Calculations on LaDyO3 (space group Pnma) with DFT-r2SCAN yield a formation energy per atom of -3.79 eV/atom. With DFT-HSE06, we obtain for triclinic BiF7Sb (space group P1) a formation energy per atom of -2.41 eV/atom. Calculations on La2Sn2O7 (space group Fd-3m) with DFT-HSE06 yield a formation energy per atom of -2.64 eV/atom. Experiment gives La2Sn2O7 (Fd-3m) a formation enthalpy of -3091 kJ/mol (drop solution calorimetry with the oxides' enthalpies). Calculations on monoclinic SSe4 (space group C2) with DFT-r2SCAN yield a formation energy per atom of 0.01 eV/atom. With DFT-HSE06, we obtain for orthorhombic BeO2Zn (space group Pna21) a formation energy per atom of -2.17 eV/atom. With r2SCAN+rVV10, we obtain for trigonal Al3N12Na2RbTi6 (space group P-3m1) a formation energy per atom of -1.48 eV/atom. With DFT-r2SCAN, we obtain for rhombohedral AsNdOZn (space group R-3m) a formation energy per atom of -1.97 eV/atom. With DFT (LDA), we obtain for orthorhombic NNiTh2 (space group Cmcm) a formation energy per atom of -0.99 eV/atom. With DFT-r2SCAN, we obtain for orthorhombic Cd2MgO3 (space group Immm) a formation energy per atom of -1.76 eV/atom. Calculations on monoclinic FeO4Ta (space group P2/c) with DFT-HSE06 yield a formation energy per atom of -2.46 eV/atom. With DFT-r2SCAN, we obtain for tetragonal PtTa2W (space group P4/nmm) a formation energy per atom of -0.37 eV/atom. Calculations on BaY4Ga5 (space group Pmma) with r2SCAN+rVV10 yield a formation energy per atom of -0.69 eV/atom. With r2SCAN+rVV10, we obtain for orthorhombic AsB2P (space group Cmmm) a formation energy per atom of -0.15 eV/atom. Calculations on tetragonal Cd6In2Li3Se8Te4Tl (space group P-4) with r2SCAN+rVV10 yield a formation energy per atom of -0.74 eV/atom. With r2SCAN+rVV10, we obtain for tetragonal Cs4Ge5Sn4 (space group I4mm) a formation energy per atom of -0.24 eV/atom. Calculations on Ag3In2(PO4)3 (space group C2/c) with r2SCAN+rVV10 yield a formation energy per atom of -1.89 eV/atom. Calculations on trigonal Ag3MgPt5 (space group P31m) with DFT-r2SCAN yield a formation energy per atom of -0.23 eV/atom. Calculations on trigonal ordered In0.5Al1.5Te3 (space group P32) with r2SCAN+rVV10 yield a formation energy per atom of -0.50 eV/atom. Calculations on triclinic As2GeO7 (space group P-1) with DFT-r2SCAN yield a formation energy per atom of -1.39 eV/atom. With r2SCAN+rVV10, we obtain for K9Sc6Sb7Se24 (space group C2/m) a formation energy per atom of -1.24 eV/atom. Calculations on tetragonal Cd2S4Sn (space group I-42m) with HSE06+D3 yield a formation energy per atom of -0.60 eV/atom. Calculations on rhombohedral AlLaO3 (space group R-3c) with DFT-PBEsol yield a formation energy per atom of -3.40 eV/atom. When it is measured, the formation enthalpy is -3588 kJ/mol for La2Al2O6 (298 K). Calculations on orthorhombic BaS3Th (space group Pnma) with DFT-r2SCAN yield a formation energy per atom of -2.36 eV/atom. With DFT-r2SCAN, we obtain for ZrSi2-type Ge2Lu a formation energy per atom of -0.59 eV/atom. Calculations on tetragonal Ni8TeZn6 (space group P4/mmm) with DFT-r2SCAN yield a formation energy per atom of -0.17 eV/atom. With r2SCAN+rVV10, we obtain for Na5Ir8B8 (space group I4/mmm) a formation energy per atom of -0.23 eV/atom. With DFT-r2SCAN, we obtain for Li2SrBr4 (space group C2/m) a formation energy per atom of -1.99 eV/atom. With DFT-r2SCAN, we obtain for Sc2Nb2AlC2Cl (space group P-6m2) a formation energy per atom of -0.98 eV/atom. Calculations on tetragonal Cu2KO4P (space group I4/mcm) with DFT-HSE06 yield a formation energy per atom of -1.67 eV/atom. Calculations on Li4CaO (space group I4/mmm) with DFT-r2SCAN yield a formation energy per atom of -1.04 eV/atom. With DFT-r2SCAN, we obtain for Co2Zn2N (space group P4/mmm) a formation energy per atom of 0.16 eV/atom. With r2SCAN+U, we obtain for monoclinic AuCu7GdLa23O48 (space group Cm) a formation energy per atom of -3.02 eV/atom.